4H-tin(IV) sulfide, Y(Sn) defect, 1/8 substitution; HSE06; calculated max. energy gap near E_F 1.560 eV; calculated E_gap (HOMO-LUMO) 0.000 eV; vs experiment: undoped SnS2 (4-layer polytype, P63mc): band gap = 2.22 eV (optical absorption)
Ga7AlSe7S [P3m1], Ge substituting for Ga (site 4 of 7), 1 in 21; LDA (remark: doubtful); calculated max. energy gap near E_F 0.333 eV
La2Y3LuO9 [P3m1], neutral H interstitial, 45-atom cell; GGA-PBEsol; calculated max. energy gap near E_F 3.567 eV; calculated E_gap (HOMO-LUMO) 0.084 eV
monoclinic indium vanadate [#12]; HISS; calculated max. energy gap near E_F 5.418 eV; calculated E_gap (HOMO-LUMO) 5.418 eV
VSbO₅ [#15], Sb(V)⁰ defect, 28-atom supercell; HSE12; calculated max. energy gap near E_F 4.252 eV; calculated E_gap (HOMO-LUMO) 4.252 eV
radium iodide (RaI₄) [#2], Te(I) defect (site 2 of 4), 1/24 substitution; sX-LDA (remark: doubtful: the cells may differ in a second way, such as a distortion that only some of them made, so their differences needn't come from the stated change); calculated max. energy gap near E_F 1.191 eV; calculated E_gap (HOMO-LUMO) 1.191 eV
CdAl₄P₄Se [#160]; vdW-DF2; calculated max. energy gap near E_F 1.726 eV; calculated E_gap (HOMO-LUMO) 1.726 eV
gallium aluminum nitride (Ga₃AlN₄) [#160]; ωB97X; calculated max. energy gap near E_F 8.658 eV; calculated E_gap (HOMO-LUMO) 8.658 eV; vs experiment: Al0.25Ga0.75N (alloy, amorphous): optical gap = 4.1 eV (film, from transmission cutoff near 300 nm, UV-visible transmission)